First-principles data

Calculations on FeNi3ZnAl3 (P4mm) with PBE yield an enthalpy of formation of -0.49 eV atom⁻¹.
With PBE, we obtain for Ba$_{2}$TiTaO$_{6}$ (P4/mmm, #123) (-1% biaxial strain in the (100) plane) a cell volume per atom of 13.3 A^3/atom.
With PBE, we obtain for ordered Ta$_{0.5}$Nb$_{0.5}$C (R-3m, #166) a DOS within ~0.2 eV of E$_{F}$ of 0.350 states/eV per atom and a mean Fermi speed of 7.312 10⁵ m/s.
Calculations on Mn$_{2}$HgS$_{3}$ (P3m1, #156) with PBE yield a net spin moment of 1.65 Bohr magnetons per atom.
Calculations on Cd$_{2}$ZnTe$_{3}$ (I-4m2, #119) with Stillinger-Weber (force field) yield a cell volume per atom of 32.0 A^3/atom.
With RPBE, we obtain for FeSi$_{2}$ (Fmmm, #69) a DOS within ~0.4 eV of E$_{F}$ of 0.422 states/eV per atom and a maximum site-projected spin moment of 1.036 μB.
Calculations on 4H-SiC (P63mc) (+1.2% biaxial strain in the (0001) plane) with Tersoff (force field) yield a strain energy per atom of 5.381 meV/atom and an average in-plane stress (tensile positive) of 6.791 GPa.
When BaTiO3 (Amm2) is measured, the volume is 12.85 Å³/atom (diffraction). With CHGNet 0.3.0 (machine-learned potential), we obtain for orthorhombic BaTiO$_{3}$ a cell volume per atom of 13.6 A^3/atom.
With r2SCAN, we obtain for Gd2SeS (R-3m) (remark: doubtful) a DOS within ~0.2 eV of E$_{F}$ of 0.451 states/eV per atom.
With LDA, we obtain for TaNbP2 (Pc) a calculated band gap of 0.00 eV.
With GFN1-xTB (tight binding), we obtain for In$_{2}$AlP$_{3}$ (I-4m2, #119) an elastic stiffness c44 of 35.61 GPa, a polycrystalline Poisson's ratio ν (Hill average) of 0.325, a Vickers hardness predicted by an empirical model of 4.204 GPa, a longitudinal sound velocity v$_{l}$ (polycrystalline) of 5.218 km s⁻¹, a shear sound speed (polycrystalline) of 2.659 km s⁻¹ and a Θ$_{D}$ (elastic) of 305.1 K.
Experimentally, Co2MnSi (Fm-3m) has an ordered moment of 3.6 μB (L21, for Mn). With LDA, we obtain for Heusler Co$_{2}$MnSi a maximum site-projected spin moment of 2.841 μB.
With PBE, we obtain for In$_{3}$PAs$_{2}$ (P3m1, #156) a lattice constant a of 4.321 Å, a c lattice constant of 10.59 Å, a D$_{calc}$ of 5.091 g/cm³ and a mean nearest-neighbour (NN) spacing of 2.629 Å.
When ZrOS (P213) is measured, the volume is 15.40 Å³/atom (diffraction). Calculations on ZrOS (P-4m2, #115) with PET-OMAD-S+D3(BJ) (machine-learned potential) (remark: doubtful: it relaxed to a cell whose proportions differ from the given one's by over 8%) yield a cell volume per atom of 17.5 A^3/atom.
With RPBE, we obtain for Cu3Ag3Sn2 (P4mm) (at 10 GPa) a DOS within ~0.2 eV of E$_{F}$ of 0.288 states/eV per atom.
Experiment gives unstrained AgInO2 (3-layer polytype, R-3m) a smallest direct gap of 3.0 eV (powder, diffuse reflectance). With HSE06@PBE, we obtain for delafossite AgInO$_{2}$ (+1% biaxial strain in the (0001) plane) a calculated direct gap E$_{g}$,dir of 2.543 eV.
With PBEsol, we obtain for Nb$_{3}$WNi$_{4}$Si$_{4}$ (Pm, #6) (-1.6% biaxial strain in the (001) plane) a lattice constant a of 6.048 Å, a cell parameter along the b axis of 3.572 Å, a c lattice constant of 7.116 Å, a D$_{calc}$ of 8.747 g/cm³, a mean nearest-neighbour (NN) spacing of 2.372 Å and a shortest Nb nearest-neighbour distance of 2.590 Å.
Experimentally, CdSe (P63mc) has an electron mass of 0.13 m_e (mean value). Calculations on wurtzite CdSe (P63mc) with PBE yield an electron effective mass of 0.05 mₑ.
With PBE, we obtain for CaMnTe$_{2}$ (C2/m, #12) (-2.25% uniaxial strain along [010]) a maximum site-projected spin moment of 4.247 μB, a strain energy per atom of 2.830 meV/atom and a σ (uniaxial, tension positive) of -1.402 GPa.
Calculations on TaPtSe2Te2 (P2/m) with optB88-vdW yield a calculated band gap of 0.00 eV.
In the lab, SnO2 (P42/mnm) shows a volume of 11.91 Å³/atom (diffraction). Calculations on SnO$_{2}$ (C222$_{1}$, #20) with PET-OMAD-S (machine-learned potential) yield a cell volume per atom of 22.3 A^3/atom.
Calculations on TaWCN (Cm, #8) (+4.5% uniaxial strain along [010]) with PBEsol yield a longest W–X distance (X = first-shell neighbor) of 2.241 Å and a ⟨ε$_{⊥}$⟩ of -0.975 %.
Calculations on delta′-NbN (P6$_{3}$/mmc, #194) with PBE yield a lowest optical phonon frequency at Γ (imaginary shown as negative) of 168.8 cm^-1.
Calculations on Ti$_{2}$MoPtSi$_{4}$ (Pm, #6) with r2SCAN yield a cell volume per atom of 14.9 A^3/atom.
Calculations on ordered Sb$_{2}$Te$_{1.5}$Se$_{1.5}$ (Cm, #8) (-1.5% biaxial strain in the (001) plane) with PET-OMAD-S (machine-learned potential) yield a strain energy per atom of 1.692 meV/atom and an average in-plane stress (tensile positive) of -0.666 GPa.
Calculations on ordered Hf$_{0.5}$Zr$_{0.5}$N (P-6m2, #187) with LAK yield a DOS within ~0.2 eV of E$_{F}$ of 0.238 states/eV per atom and a mean Fermi speed of 6.534 10⁵ m/s.
Experimentally, LiRuGa2 (Fm-3m) has a volume of 14.03 Å³/atom (diffraction). With PBE, we obtain for LiRuGa2 (Fm-3m) a cell volume per atom of 14.0 A^3/atom.
Experiment gives GaP (sphalerite, F-43m) a Debye temperature of 446 K. With RPBE, we obtain for wurtzite GaP (P63mc) a Θ$_{D}$ (elastic) of 415.6 K.
With LDA, we obtain for ScAl$_{5}$N$_{6}$ (R3, #146) (+3% biaxial strain in the (11-20) plane) (remark: doubtful) an electron effective mass of 0.93 mₑ.
With PBEsol, we obtain for K$_{4}$ZnP$_{2}$ (R-3m, #166) (+1.5% biaxial strain in the (0001) plane) a calculated band gap of 0.93 eV.
Calculations on chalcopyrite CdSnP$_{2}$ with PET-OMAD-S (machine-learned potential) yield a bulk modulus B$_{0}$ of 61 GPa.
With r2SCAN, we obtain for Ta2W3N5 (Cm) a DOS within ~0.2 eV of E$_{F}$ of 0.419 states/eV per atom.